DFT results

formula & symmetry & system & theory & remark & result & observed \\
\hline
HfFeHg4 & F-43m & - & DFT (LDA) & - & density of states within about 0.2 eV of the Fermi energy 0.710 states/eV per atom; DOS spin polarization near E_F -11.86 %; largest atomic spin magnetic moment 2.666 μB & - \\
orthorhombic Ba₃Sn₂Ge₂ & Immm, orthorhombic & - & PET-OMat-S (machine-learned potential) & - & bulk elastic modulus 29 GPa & - \\
monoclinic POF & P2₁, monoclinic & +3.6% uniaxial strain along [001] & HSE06+D3 & - & a 4.738 Å; b 4.397 Å; c 5.186 Å; crystal density 2.138 g/cm^3; average distance from each atom to its closest neighbor 1.594 Å; shortest bond length from O to its first coordination sphere 1.606 Å & - \\
trigonal Sr₂AgHgBi₂ & P3m1, trigonal & -1.5% biaxial strain in the (0001) plane & DFT (r2SCAN) & - & calculated energy band gap 0.00 eV & - \\
cubic YWF₆ & Fm3̄m, cubic & +1% biaxial strain in the (001) plane & CHGNet 0.3.0 (machine-learned potential) & - & energy relative to the unstrained structure 2.879 meV atom⁻¹; average of the two in-plane principal stresses (tension taken as positive) 2.170 GPa & - \\
trirutile magnesium tantalate & - & +3% uniaxial strain along [110], other dimensions held & hybrid DFT (HSE06) & - & average distance from each atom to its closest neighbor 1.991 Å; shortest bond length from Ta to its first coordination sphere 1.959 Å; longest Ta–X distance (X = first-shell neighbor) 2.032 Å & - \\
monoclinic Co₃Au₃Sn₂ & Pm, monoclinic & -1% uniaxial strain along [010] & HSE12s & - & density of states within about 0.4 eV of the Fermi energy 0.248 states/eV per atom; largest atomic spin magnetic moment 1.998 μB & - \\
RhSn2 & Fm-3m & - & DFT (LDA) & doubtful: it includes the strain energy of another functional's geometry & ΔE (vs. Fddd phase) -44.02 meV atom⁻¹ & - \\
RbCrVCl6 & P-31m & - & DFT-PBEsol & - & volume per atom 27.3 A^3/atom & - \\
tetragonal magnesium boron nitride & P4/mmm, tetragonal & +0.75% biaxial strain in the (100) plane & WC & - & energy relative to the unstrained structure 1.162 meV atom⁻¹; average of the two in-plane principal stresses (tension taken as positive) 2.239 GPa & - \\
orthorhombic Cu₂Ni & Cmcm, orthorhombic & - & MACE-MPA-0 (machine-learned potential) & - & bulk elastic modulus 150 GPa & - \\
tetragonal TiNi₂Pt & P4/mmm, tetragonal & +1.5% biaxial strain in the (001) plane & rSCAN & - & average band velocity magnitude at E_F 2.038 10⁵ m/s & - \\
monoclinic Nb₅Rh & C2/m, monoclinic & - & DFT-PBEsol & - & calculated energy band gap 0.00 eV & - \\
cubic TiMn₂Ga & Fm3̄m, cubic & on the lattice of TiRu2Ga & DFT (r2SCAN) & doubtful & θ_D from the mean sound velocity 408.0 K & - \\
monoclinic CoFCl & P2₁/m, monoclinic & spins up-up-down-down & DFT (LDA) & - & net magnetic moment μ 0.00 μB/atom & - \\
monoclinic ordered Zr₀.₅Ti₀.₅N & P2/m, monoclinic & - & hybrid DFT (HSE06) & - & density of states within about 0.4 eV of the Fermi energy 0.359 states/eV per atom & - \\
tetragonal tungsten dioxydibromide & P4/mmm, tetragonal & - & RPA@r2SCAN & - & heat of formation -1.43 eV atom⁻¹ & WO2Br2 (phase not stated): formation enthalpy -710.4 kJ/mol (single crystal) \\
rhombohedral Zr₅Si₄ & R3̄m, rhombohedral & +0.75% biaxial strain in the (0001) plane & PET-OMAD-S (machine-learned potential) & - & energy relative to the unstrained structure 0.721 meV atom⁻¹; average of the two in-plane principal stresses (tension taken as positive) 0.784 GPa & - \\
monoclinic HfAu₄Hg & C2/m, monoclinic & - & MACE-MPA-0 (machine-learned potential) & doubtful: it relaxed to a cell whose proportions differ from the given one's by over 8% & G_H 25.35 GPa; polycrystalline Young's modulus (Hill) 70.01 GPa; Hill-averaged Poisson ratio 0.381; longitudinal wave speed c_L in a polycrystal 2.821 km s⁻¹; polycrystalline transverse sound velocity 1.236 km s⁻¹; θ_D from the mean sound velocity 154.5 K & - \\
Nb2Al & I4/mmm & - & hybrid DFT (HSE06) & - & calculated energy band gap 0.00 eV & Nb2Al (P42/mnm): band gap 0 eV (a metal, no gap) \\
hexagonal SrAuP & P6₃/mmc, hexagonal & - & DFT (r2SCAN) & - & G_H 42.93 GPa; polycrystalline Young's modulus (Hill) 107.2 GPa; elastic tensor component C11 163.9 GPa; elastic tensor component C12 58.71 GPa; elastic tensor component C13 31.70 GPa; elastic tensor component C33 98.26 GPa & - \\
TiCrIrZn & F-43m & -1% uniaxial strain along [001] & r2SCAN-L & - & volume per atom 14.2 A^3/atom & - \\
Ba4AgAuO6 & Cmcm & at 10 GPa & DFT-PBEsol & - & CBM effective mass 0.87 mₑ & - \\
orthorhombic ordered InAs₀.₅Sb₀.₅ & Pmn2₁, orthorhombic & - & HSE12s & - & calculated energy band gap 0.00 eV & InAs0.5Sb0.5 (alloy, zinc blende, F-43m): band gap 0.11 eV (film, 5 K, magneto-infrared transmission) \\
Hf4Si2GeZn & P-6m2 & - & hybrid DFT (HSE06) & - & bulk elastic modulus 107 GPa & - \\
orthorhombic CuAu₅In₂ & Pmm2, orthorhombic & - & DFT-PBEsol & - & volume per atom 17.3 A^3/atom & - \\
orthorhombic CuOI & Pna2₁, orthorhombic & - & HSE06+D3(BJ) & - & calculated lowest direct bandgap 0.281 eV & - \\
BaYSe2F & P4/mmm & - & CAM-B3LYP & - & volume per atom 27.4 A^3/atom & - \\
trigonal In₃Se₂S & P3m1, trigonal & - & rev-vdW-DF2 & doubtful: the gap is so narrow that the bands may be inverted & m_h* (harmonic average over directions) 0.108 mₑ & - \\
Pt3PdTe8 & R-3m & - & BEEF-vdW & - & volume per atom 28.9 A^3/atom & - \\
orthorhombic Zr₂NbWS₈ & Imm2, orthorhombic & - & rVV10 & - & volume per atom 21.1 A^3/atom & - \\
trigonal LiMnIrO₆ & P3̄1m, trigonal & - & DFT (r2SCAN) & - & crystal density 6.209 g/cm^3; average distance from each atom to its closest neighbor 1.919 Å; a 5.037 Å; c 8.523 Å & - \\